DFT results

Task: estimate the r2SCAN+D3(BJ)-ATM result for Hf₃NbO₈ (Cmmm) (+1% [001] uniaxial strain) (remark: doubtful: a missing or small moment may come from starting with too little spin, or none).
Answer: calculated energy band gap 0.00 eV

Q: What does HSE06 give for Mn2AlB2 MAB phase (Cmmm) (+1.2% biaxial strain in the (001) plane)?
A: The calculated energy band gap is 0.00 eV.
When unstrained Mn2AlB2 (Cmmm) is measured, the band gap is 0 eV (metallic, no gap).

Q: What does HSE06 give for PtS (Fm3̄m)?
A: The calculated energy band gap is 0.00 eV.
In the lab, PtS (P42/mmc) shows an optical gap of 1.4 eV (at an unstated temperature, by diffuse reflectance).

Q: What does PBEsol give for ZnSc₂SnO₆ (R3) (at the lattice parameters of ZnIn₂SnO₆)?
A: The calculated energy band gap is 2.80 eV.

Q: What does HSE06 give for Zn₂SbTi₃O₈ (R3̄m) (-1% equibiaxial strain in (101̄0))?
A: The calculated energy band gap is 0.00 eV.

Q: What does r2SCAN give for Ta2O5 (Cmmm) (+3.6% shear strain between [001] and [100])?
A: The calculated energy band gap is 2.67 eV.
When Ta2O5 (phase not stated) is measured, the band gap is 4.0 eV (n-type).

Task: estimate the PBEsol result for YScTl₂S₄ (P2/m).
Answer: calculated energy band gap 0.81 eV

Task: estimate the PBEsol result for BaCu₂O₂ (I4₁/amd).
Answer: calculated energy band gap 1.29 eV

Task: estimate the GLLB-SC result for α-CdP₂ (+1% equibiaxial strain in (100)).
Answer: calculated energy band gap 2.41 eV
Experiment gives unstrained CdP2 (P43212) a band gap of 2.02 eV (single crystal, 293 K).

Q: What does TASK give for In₄Ga₂Se₅S (P3m1) (+2.4% [11̄00] uniaxial strain)?
A: The calculated energy band gap is 1.46 eV.

Q: What does HSE06 give for URuB₄ (Cmmm) (+1% [001] uniaxial strain)?
A: The calculated energy band gap is 0.00 eV.

Q: What does PBEsol+U give for BaSr₂Ti₃O₉ (P3̄m1) (+0.8% [112̄0] uniaxial strain)?
A: The calculated energy band gap is 2.09 eV.

Task: estimate the HSE06 result for CeMg2Si2-type BaPd₂As₂ (external pressure of 3 GPa).
Answer: calculated energy band gap 0.00 eV
In experiments on BaPd2As2 (P4/mmm) at ambient pressure, the band gap is 0 eV (a metal, no gap).

Task: estimate the r2SCAN result for YFe₂C₆ (P6/mmm) (at the lattice parameters of YFe₂O₆).
Answer: calculated energy band gap 0.00 eV

Q: What does HSE06 give for Ti₂CrMo (P4/mmm) (at the lattice parameters of V₂CrMo)?
A: The calculated energy band gap is 0.00 eV.

Q: What does mBJ give for Pb₃MoO₆ (C2/m)?
A: The calculated energy band gap is 1.65 eV.